Simulation summary

formula & space group & system & lab value & functional & remark & result \\
\hline
GeS2 & #180 & - & GeS2 (orthorhombic, Fdd2): density 2.94 g/cm³ (287 K) & DFT (PBEsol) & - & calculated density 2.636 g/cc; mean nearest-neighbor separation 2.238 Å; lattice parameter a 6.503 Å; lattice constant c 7.056 Å; mean bond length between the Ge site and its 4 nearest neighbours 2.238 Å \\
HfZr2GeO8 & #8 & - & - & DFT (r2SCAN) & - & calculated density 5.855 g/cc; mean nearest-neighbor separation 1.975 Å; lattice parameter a 11.10 Å; unit-cell edge length b 3.937 Å; lattice constant c 7.796 Å; β angle of the conventional unit cell 110.8 degrees \\
W2Ta & #69 & - & - & DFT (PBEsol) & - & calculated density 18.70 g/cc; mean nearest-neighbor separation 2.726 Å; lattice parameter a 3.185 Å; unit-cell edge length b 4.528 Å; lattice constant c 13.51 Å; mean bond length between the Ta site and its 8 nearest neighbours 2.776 Å \\
Heusler Ni2MgIn & #225 & - & a = 6.167 Å (Cu2MnAl type) & DFT (PBEsol) & - & calculated density 7.516 g/cc; mean nearest-neighbor separation 2.640 Å; lattice parameter a 6.097 Å; mean bond length between the In site and its 8 nearest neighbours 2.640 Å \\
ordered Co2Ge0.5Si0.5 & #166 & - & - & DFT (PBEsol) & - & calculated density 7.579 g/cc; mean nearest-neighbor separation 2.256 Å; lattice parameter a 3.738 Å; lattice constant c 18.28 Å; mean bond length between the Co site and its 10 nearest neighbours 2.501 Å \\
ordered Cd0.2Mg0.8Se & #119 & - & - & DFT (PBEsol) & - & calculated density 3.780 g/cc; mean nearest-neighbor separation 2.577 Å; lattice parameter a 4.227 Å; lattice constant c 29.72 Å; mean bond length between the Mg site and its 4 nearest neighbours 2.572 Å \\
Mg2SSe & R3m & - & - & DFT (PBEsol) & - & calculated density 2.730 g/cc; mean nearest-neighbor separation 2.478 Å; lattice parameter a 4.092 Å; lattice constant c 20.09 Å; mean bond length between the Mg site and its 4 nearest neighbours 2.509 Å \\
BeO & #225 & - & BeO (wurtzite, P63mc): density 3.01 g/cm³ (X-ray density) & DFT (PBE) & - & calculated density 3.436 g/cc; mean nearest-neighbor separation 1.822 Å; lattice parameter a 3.643 Å; d_min(Be–any atom) 1.822 Å \\
TiSi3Ge4 & P-43m & - & - & DFT (LDA) & - & calculated density 4.019 g/cc; mean nearest-neighbor separation 2.412 Å; lattice parameter a 5.589 Å; mean bond length between the Ti site and its 4 nearest neighbours 2.473 Å \\
Zn4SnGeSi2N8 & P1 & - & - & DFT (PBE) & - & calculated density 5.534 g/cc; mean nearest-neighbor separation 1.869 Å; lattice parameter a 5.232 Å; unit-cell edge length b 5.480 Å; lattice constant c 6.500 Å; mean bond length between the Sn site and its 4 nearest neighbours 2.052 Å \\
NbCr4MoC6 & #187 & - & - & DFT (PBEsol) & - & calculated density 7.206 g/cc; mean nearest-neighbor separation 2.063 Å; lattice parameter a 2.789 Å; lattice constant c 16.04 Å; mean bond length between the Cr site and its 6 nearest neighbours 2.046 Å \\
CuCo4Ni3 & #115 & - & - & DFT (PBEsol) & - & calculated density 9.401 g/cc; mean nearest-neighbor separation 2.431 Å; lattice parameter a 3.485 Å; lattice constant c 6.913 Å; mean bond length between the Cu site and its 12 nearest neighbours 2.479 Å \\
Bi2O2Te & R3m & - & - & rev-vdW-DF2 & - & calculated density 8.908 g/cc; mean nearest-neighbor separation 2.575 Å; lattice parameter a 3.854 Å; lattice constant c 25.11 Å; mean bond length between the Bi site and its 3 nearest neighbours 2.475 Å \\
Mn3NiZn4 & #65 & - & - & DFT (PBEsol) & - & calculated density 8.066 g/cc; mean nearest-neighbor separation 2.555 Å; lattice parameter a 6.971 Å; unit-cell edge length b 7.630 Å; lattice constant c 3.755 Å; mean bond length between the Ni site and its 12 nearest neighbours 2.599 Å \\
Ga2PAs & P3m1 & P3m1 order with 33% unlike pairs & - & DFT (r2SCAN) & - & calculated density 4.747 g/cc; mean nearest-neighbor separation 2.387 Å; lattice parameter a 3.930 Å; lattice constant c 19.25 Å \\
GeBi2Se2Te2 & I-4m2 & - & - & DFT (PBEsol) & - & calculated density 7.105 g/cc; mean nearest-neighbor separation 2.919 Å; lattice parameter a 5.944 Å; lattice constant c 11.96 Å; mean bond length between the Bi site and its 6 nearest neighbours 2.986 Å \\
BaMgTi2O6 & #25 & - & - & DFT (PBE) & - & calculated density 4.117 g/cc; mean nearest-neighbor separation 1.965 Å; lattice parameter a 3.864 Å; unit-cell edge length b 7.684 Å; lattice constant c 4.800 Å; mean bond length between the Mg site and its 4 nearest neighbours 2.003 Å \\
ZrCoGe2Si2 & R3m & - & - & DFT (PBE) & - & calculated density 5.864 g/cc; mean nearest-neighbor separation 2.412 Å; lattice parameter a 3.751 Å; lattice constant c 24.51 Å; mean bond length between the Zr site and its 8 nearest neighbours 2.850 Å \\
Re3MoS5Se3 & #6 & - & - & PBE+D3(BJ) & - & calculated density 8.123 g/cc; mean nearest-neighbor separation 2.417 Å; lattice parameter a 5.608 Å; unit-cell edge length b 3.116 Å; lattice constant c 12.30 Å; β angle of the conventional unit cell 90.35 degrees \\
Hg2Mn3O5 & #139 & - & - & DFT (PBEsol) & - & calculated density 8.462 g/cc; mean nearest-neighbor separation 2.016 Å; lattice parameter a 2.879 Å; lattice constant c 30.59 Å; mean bond length between the Hg site and its 6 nearest neighbours 2.691 Å \\
Ag2FeO2 & #166 & - & - & DFT (PBE) & - & calculated density 8.088 g/cc; mean nearest-neighbor separation 2.268 Å; lattice parameter a 2.861 Å; lattice constant c 26.37 Å; mean bond length between the Fe site and its 6 nearest neighbours 1.935 Å \\
CuSbSeTe & #156 & - & - & DFT (PBE) & - & calculated density 6.236 g/cc; mean nearest-neighbor separation 2.643 Å; lattice parameter a 4.183 Å; lattice constant c 6.886 Å; mean bond length between the Cu site and its 8 nearest neighbours 3.066 Å \\
CeH3O3 & #176 & - & a = 6.489, c = 3.806 Å (diffraction structure determination) & DFT (PBE) & - & calculated density 4.510 g/cc; mean nearest-neighbor separation 1.200 Å; lattice parameter a 6.577 Å; lattice constant c 3.757 Å; mean bond length between the Ce site and its 15 nearest neighbours 2.695 Å \\
Mo2F5 & C2/c & - & - & DFT (PBEsol) & not the ground state & calculated density 4.371 g/cc; mean nearest-neighbor separation 2.049 Å; lattice parameter a 8.685 Å; unit-cell edge length b 7.787 Å; lattice constant c 7.651 Å; β angle of the conventional unit cell 122.6 degrees \\
NbAl & #187 & - & - & DFT (PBE) & - & calculated density 5.740 g/cc; mean nearest-neighbor separation 2.873 Å; lattice parameter a 2.939 Å; lattice constant c 4.637 Å; mean bond length between the Nb site and its 12 nearest neighbours 2.906 Å \\
CaCd2AsBi & #156 & - & - & DFT (PBEsol) & - & calculated density 6.890 g/cc; mean nearest-neighbor separation 2.854 Å; lattice parameter a 4.551 Å; lattice constant c 7.375 Å; avg. 1NN shell distance (Cd site) 2.949 Å \\
Ga4PAs2Sb & #121 & - & - & DFT (PBEsol) & - & calculated density 5.180 g/cc; mean nearest-neighbor separation 2.421 Å; lattice parameter a 5.722 Å; lattice constant c 11.39 Å; mean bond length between the Ga site and its 4 nearest neighbours 2.477 Å \\
PbCaTi2O6 & #121 & - & - & DFT (LDA) & - & calculated density 6.460 g/cc; mean nearest-neighbor separation 2.050 Å; lattice parameter a 5.379 Å; lattice constant c 7.802 Å; mean bond length between the Pb site and its 12 nearest neighbours 2.726 Å \\
Hg4Te3Se & P-43m & - & - & DFT (LDA) & - & calculated density 8.143 g/cc; mean nearest-neighbor separation 2.714 Å; lattice parameter a 6.364 Å; mean bond length between the Hg site and its 4 nearest neighbours 2.757 Å \\
MgHg4S5 & I-4m2 & - & - & DFT (PBEsol) & - & calculated density 6.621 g/cc; mean nearest-neighbor separation 2.515 Å; lattice parameter a 4.140 Å; lattice constant c 28.88 Å; mean bond length between the Mg site and its 4 nearest neighbours 2.452 Å \\
ZrReS4 & #187 & - & - & PBE+D3(BJ) & - & calculated density 5.830 g/cc; mean nearest-neighbor separation 2.474 Å; lattice parameter a 3.373 Å; lattice constant c 11.73 Å; mean bond length between the Zr site and its 6 nearest neighbours 2.532 Å \\
diamond (C) & - & (001) in-plane biaxial strain of -3% & unstrained C (diamond, Fd-3m): density 3.52 g/cm³ (CVD) & DFT (PBEsol) & - & calculated density 3.739 g/cc; mean nearest-neighbor separation 1.514 Å; minimum first-shell distance around C 1.514 Å; longest C–neighbour distance in the first coordination sphere 1.514 Å; strain along the (001) plane normal 0.814 % \\